Simulation summary

Gallium on the zinc site (6-fold site) in hexagonal Zn2Ca (P63/mmc) (site fraction 1/24) was studied in DFT-r2SCAN, where its lattice constant a equals 5.550 Å, its lattice constant c equals 8.764 Å, its mean distance from the doped site to its 6 nearest neighbours equals 2.734 Å and its change in volume per atom equals 0.010 %.

Within DFT-PBEsol, zirconium on the vanadium site (12-fold site) in monoclinic Mo3V3B4 (C2) (site fraction 1/9) is found to have a lattice constant a of 8.276 Å, a lattice constant b of 8.312 Å, a lattice constant c of 3.094 Å, a mean distance from the doped site to its 12 nearest neighbours of 2.612 Å and a change in volume per atom of 2.467 %.

Iron on the copper site in chalcopyrite-type CuPN2 (site fraction 1/8) was studied in DFT-r2SCAN, where its lattice constant a equals 4.463 Å, its lattice constant c equals 7.701 Å, its mean distance from the doped site to its 4 nearest neighbours equals 2.098 Å and its change in volume per atom equals 0.227 %.

Tl substituting for Sn in Nb2FePtSn2 (Fdd2) (1 in 8) was studied in DFT-r2SCAN, where its lattice constant a equals 8.687 Å, its lattice constant b equals 8.684 Å, its lattice constant c equals 12.14 Å, its mean distance from the doped site to its 10 nearest neighbours equals 2.915 Å and its change in volume per atom equals 0.972 %.

Platinum on the iridium site in rhombohedral IrV3Zr2 (R-3m) (25% Pt doping) was studied in DFT-r2SCAN, where its lattice constant a equals 5.172 Å, its lattice constant c equals 12.85 Å, its mean distance from the doped site to its 6 nearest neighbours equals 2.637 Å and its change in volume per atom equals 0.251 %.

Gold on the cadmium site in tetragonal Hg2CdMgTe4 (P-42m) (site fraction 1/4) was studied in DFT-r2SCAN, where its lattice constant a equals 6.533 Å, its lattice constant c equals 6.493 Å, its mean distance from the doped site to its 4 nearest neighbours equals 2.724 Å and its change in volume per atom equals -1.039 %.

Within DFT-r2SCAN, cobalt on the rhodium site in hexagonal RhLa2As2 (P63/mmc) (site fraction 1/6) is found to have a lattice constant a of 4.299 Å, a lattice constant c of 15.60 Å, a mean distance from the doped site to its 3 nearest neighbours of 2.382 Å and a change in volume per atom of -0.431 %.

Hf substituting for In in InS (Pnnm) (1 in 16) was studied in DFT-r2SCAN, where its lattice constant a equals 4.047 Å, its lattice constant b equals 11.38 Å, its lattice constant c equals 4.003 Å, its mean distance from the doped site to its 4 nearest neighbours equals 2.524 Å and its change in volume per atom equals -7.133 %.

triclinic SnAg2BaS3Te (P1) was studied in DFT-PBEsol, where its lattice constant a equals 6.379 Å, its lattice constant b equals 6.386 Å, its lattice constant c equals 6.695 Å, its density equals 5.482 g/cm³, its mean distance to the nearest neighbour equals 2.554 Å and its mean distance from S to its 2 nearest neighbours equals 2.445 Å.

tetragonal CoIrSrB2 (I-4m2) was studied in DFT-r2SCAN, where its lattice constant a equals 3.764 Å, its lattice constant c equals 10.65 Å, its density equals 7.931 g/cm³, its mean distance to the nearest neighbour equals 2.285 Å and its shortest distance between two atoms equals 2.044 Å.

tetragonal Ga3CuLa (I4mm) was studied in DFT-r2SCAN, where its lattice constant a equals 4.284 Å, its lattice constant c equals 10.39 Å, its density equals 7.171 g/cm³, its mean distance to the nearest neighbour equals 2.585 Å and its shortest distance between two atoms equals 2.413 Å. Experimentally, it has a = 4.284, c = 10.448 Å (293 K, diffraction).

Within DFT-r2SCAN, monoclinic Al4Mo (Cm) is found to have a lattice constant a of 5.239 Å, a lattice constant b of 17.70 Å and a lattice constant c of 5.194 Å.

Zinc on the aluminum site (next to 6 Al and 8 Ru) in orthorhombic Al4CuRu3 (Pmmm) (site fraction 1/16) was studied in DFT-r2SCAN, where its lattice constant a equals 3.064 Å, its lattice constant b equals 4.129 Å, its lattice constant c equals 8.335 Å, its mean distance from the doped site to its 14 nearest neighbours equals 2.767 Å and its change in volume per atom equals 0.173 %.

Antimony on the selenium site (3-fold site) in monoclinic HfTlSe2Cl (P21/m) (site fraction 1/16) was studied in DFT-r2SCAN, where its lattice constant a equals 8.704 Å, its lattice constant b equals 3.870 Å, its lattice constant c equals 8.944 Å, its mean distance from the doped site to its 3 nearest neighbours equals 2.921 Å and its change in volume per atom equals -0.022 %.

Within DFT-r2SCAN, cubic TaO (Pm-3m) is found to have a lattice constant a of 4.209 Å, a density of 13.16 g/cm³, a mean distance to the nearest neighbour of 2.104 Å and a shortest distance between two atoms of 2.104 Å.

Within DFT-PBEsol, tetragonal Co2NiO4 (I41/amd) is found to have a lattice constant a of 5.635 Å and a lattice constant c of 7.971 Å.

Within DFT-r2SCAN, trigonal Mo3W2Nb2C7 (P3m1) is found to have a lattice constant a of 2.947 Å and a lattice constant c of 19.90 Å.

tetragonal VTi2HfN4 (P4mm) was studied in DFT-r2SCAN, where its lattice constant a equals 3.042 Å and its lattice constant c equals 8.599 Å.

Chlorine on the nitrogen site in InZr2N MAX phase (site fraction 1/8) was studied in DFT-r2SCAN, where its lattice constant a equals 3.323 Å, its lattice constant c equals 14.97 Å, its mean distance from the doped site to its 6 nearest neighbours equals 2.474 Å and its change in volume per atom equals 2.349 %.

Within DFT-PBEsol, Se substituting for Br in ThPo2Br2 (C2/m) (1 in 12) is found to have a lattice constant a of 7.205 Å, a lattice constant b of 14.47 Å, a lattice constant c of 7.389 Å, a mean distance from the doped site to its 2 nearest neighbours of 2.762 Å and a change in volume per atom of -0.584 %.

Within DFT-PBEsol, orthorhombic SnGa4Sb2Te (Fmm2) is found to have a lattice constant a of 8.700 Å, a lattice constant b of 26.03 Å, a lattice constant c of 12.33 Å, a density of 5.487 g/cm³, a mean distance to the nearest neighbour of 2.634 Å and a mean distance from Te to its 4 nearest neighbours of 2.755 Å.

Within DFT-r2SCAN, InBiS2 (P21/m) is found to have a lattice constant a of 6.541 Å, a lattice constant b of 3.764 Å, a lattice constant c of 8.719 Å, a density of 6.200 g/cm³, a mean distance to the nearest neighbour of 2.651 Å and a β of the conventional cell of 104.5 °.

Gallium on the arsenic site (5-fold site) in tetragonal CoRhLaAs2 (P4/nmm) (12.5% Ga doping) was studied in DFT-r2SCAN, where its lattice constant a equals 4.253 Å, its lattice constant c equals 9.635 Å, its mean distance from the doped site to its 5 nearest neighbours equals 2.545 Å and its change in volume per atom equals 0.581 %.

Chromium on the manganese site in tetragonal MnScGe (P4/nmm) (site fraction 1/8) was studied in DFT-PBEsol (remark: doubtful), where its lattice constant a equals 3.769 Å, its lattice constant c equals 6.771 Å, its mean distance from the doped site to its 12 nearest neighbours equals 2.697 Å and its change in volume per atom equals -0.122 %.